Sr2HfSnO6 (P4/m), at 8 GPa; RPBE; volume: 13.5 A^3/atom
ScRe6Ge6 (P6/mmm); LDA (remark: without LO-TO splitting); top zone-centre optical mode: 301 1/cm
InAlN2 (R3m), -0.8% uniaxial strain along [0001]; PBE; unit cell dimension a: 3.338 Å; cell parameter along the c axis: 32.87 Å; volumetric mass density: 5.334 g/cm3; avg. NN distance rNN: 1.982 Å; minimum first-shell coordination distance d_min of Al: 1.864 Å; longest Al bond length in the first coordination shell: 2.011 Å
t-ZrO2, +0.5% uniaxial strain along [001]; GW (G₀W₀@LDA); computed E_gap: 5.77 eV [observed: unstrained ZrO2 (tetragonal, P42/nmc): band gap 5.8 eV]
TaNbP2 (P-6m2), at 3 GPa; PET-OMat-S (machine-learned potential); volume: 16.0 A^3/atom
Ti4PtPd3Si8 (Pm), +2.4% shear strain between [010] and [001]; PBE; avg. NN distance rNN: 2.486 Å; minimum first-shell coordination distance d_min of Pt: 2.439 Å; longest Pt bond length in the first coordination shell: 2.705 Å
Be3HgO4 (I-42m); HSE06; computed lowest direct bandgap: 3.356 eV
Sn2SiGe3 (P3m1), +0.75% biaxial strain in the (0001) plane; PBEsol; strain-induced change in total energy: 1.066 meV/atom; avg. in-plane stress (+ = tension): 1.010 GPa
V6SiAs (Pm-3); WC (remark: doubtful: it includes the strain energy of another functional's geometry); enthalpy of formation: -0.50 eV/atom
InAlP2 (Pmn21); PBEsol; volumetric mass density: 3.718 g/cm3; avg. NN distance rNN: 2.405 Å; unit cell dimension a: 4.004 Å; length of lattice vector b: 6.932 Å; cell parameter along the c axis: 6.557 Å; first-shell ⟨d⟩ at the P site: 2.421 Å
LiAuTe (Fddd); PBE; harmonic average of the effective mass of holes over crystal directions: 0.584 mₑ
CrMoNi6 (Pmm2); PBEsol; density of states N(E) averaged over approximately EF ± 0.2 eV: 1.066 states/eV per atom; spin polarisation in the vicinity of the Fermi level: 23.96 %; largest on-site spin moment: 1.516 μB
Ca2ZrTiO6 (P4/mmm); SevenNet-0 (machine-learned potential) (remark: without LO-TO splitting); top zone-centre optical mode: 801 1/cm
Sr3MgNb2O9 (P-3m1), -0.5% uniaxial strain along [11-20]; PBE; strain-induced change in total energy: 0.206 meV/atom; σ (uniaxial, tension positive): -1.033 GPa
YNbO4 (P2/c), +0.75% biaxial strain in the (010) plane; HSE06@PBE; computed lowest direct bandgap: 5.721 eV [observed: unstrained YNbO4 (C2/c): band gap 4.1 eV]
TiCoNi2Al2 (P3m1), +3% biaxial strain in the (0001) plane; WC; density of states N(E) averaged over approximately EF ± 0.2 eV: 0.829 states/eV per atom; strain-induced change in total energy: 24.29 meV/atom; avg. in-plane stress (+ = tension): 10.43 GPa
CdZnCl4, nanosheet; PBEsol; electron affinity χ: 3.62 eV
C1b NiMnSb, at 15 GPa; PBE; volume: 15.8 A^3/atom [observed: NiMnSb (F-43m) at ambient pressure: volume 17.16 Å³/atom (diffraction)]
Ga2Al3P3As2 (R3m), +2.25% uniaxial strain along [0001]; PBE; strain-induced change in total energy: 4.547 meV/atom; σ (uniaxial, tension positive): 3.014 GPa
alpha-CsPbI3 (Pm-3m); LAK; enthalpy of formation: -1.33 eV/atom [observed: CsPbI3 (Pnma): formation enthalpy -538.9 kJ/mol (solution calorimetry in DMSO)]
Ga2InSb3 (P3m1); r2SCAN; volume: 31.0 A^3/atom
Y2Al3BN6 (P3m1), on the lattice of Sc2Al3BN6; PBE; computed E_gap: 1.23 eV
GaB4N5 (R3m); GFN1-xTB (tight binding); volume: 7.0 A^3/atom
TiSnS3Se (P3m1); rSCAN; computed E_gap: 0.16 eV
CdIn2Se2Te2 (Ama2); MACE-MPA-0 (machine-learned potential); bulk elastic modulus: 25 GPa
PbIn4Te7 (P-3m1), on the lattice of PbBi4Te7; PBE+D3(BJ); density of states N(E) averaged over approximately EF ± 0.4 eV: 0.321 states/eV per atom
ZnCuSn2O6 (Cm); PBE; volume: 13.7 A^3/atom
GeSiO4 (Cmmm), +0.8% uniaxial strain along [100]; PBE+D3; effective mass of electrons: 0.31 mₑ
Cd5HgS6 (P3m1), on the lattice of Cd5HgSe6; Stillinger-Weber (force field) (remark: without LO-TO splitting); top zone-centre optical mode: 347 1/cm
Ag2CoSn (Fm-3m); r2SCAN; volume: 17.0 A^3/atom
NbTi4N5 (R-3m); PBEsol; volume: 9.5 A^3/atom
Ga4TeSeS2 (P3m1), -1% uniaxial strain along [1-100]; PET-OMAD-S+D3(BJ) (machine-learned potential) (remark: without LO-TO splitting); top zone-centre optical mode: 337 1/cm